When ThOTe [No. 129] is calculated with r2SCAN+rVV10, corrected for spin-orbit coupling, the ΔH_f is -2.93 eV per atom.
We ran optB88-vdW on beta-UO₃ and found that its ΔH_f is -3.18 eV per atom. Experiment gives UO3 (P21) a formation enthalpy of -292.6 kcal/mol (β, 298 K, solution calorimetry).
We ran DFT-PBEsol on spinel Sn3N4 [Fd-3m] and found that its ΔH_f is 0.07 eV per atom.
We ran DFT-HSE06 on WOCl₄ [No. 79] and found that its ΔH_f is -1.21 eV per atom. When it is measured, the formation enthalpy is -671 kJ/mol, or -1.16 eV/atom (298 K).
When RbInS₂ [No. 15] is calculated with BLYP, the ΔH_f is -1.02 eV per atom.
We ran revPBE on alpha-Zn₃P₂ [No. 137] and found that its ΔH_f is -0.21 eV per atom. As measured, it has a formation enthalpy of -38 kcal/mol, or -0.33 eV/atom (298 K).
We ran optB86b-vdW on SrMgSnSe₄ [No. 43] and found that its ΔH_f is -1.12 eV per atom.
We ran r2SCAN+D4 on marcasite-type OsSb₂ and found that its ΔH_f is -0.08 eV per atom. Experiment gives it a formation enthalpy of -22.2 kJ/mol, or -0.0767 eV/atom (powder, high-temperature direct synthesis calorimetry).
We ran r2SCANh on KY(TeO₃)₂ [No. 62] and found that its ΔH_f is -2.03 eV per atom.
We ran revTPSS on ThSi2 [P6/mmm] and found that its ΔH_f is -0.75 eV per atom. In the lab, it shows a formation enthalpy of -174.1 kJ/mol, or -0.6015 eV/atom (hexagonal, 298 K).
When SrGeO3 [Pm-3m] is calculated with rev-vdW-DF2, the ΔH_f is -2.38 eV per atom.
When Ga₄SnSe₇ [No. 7] is calculated with r2SCAN, corrected for spin-orbit coupling, the ΔH_f is -0.67 eV per atom.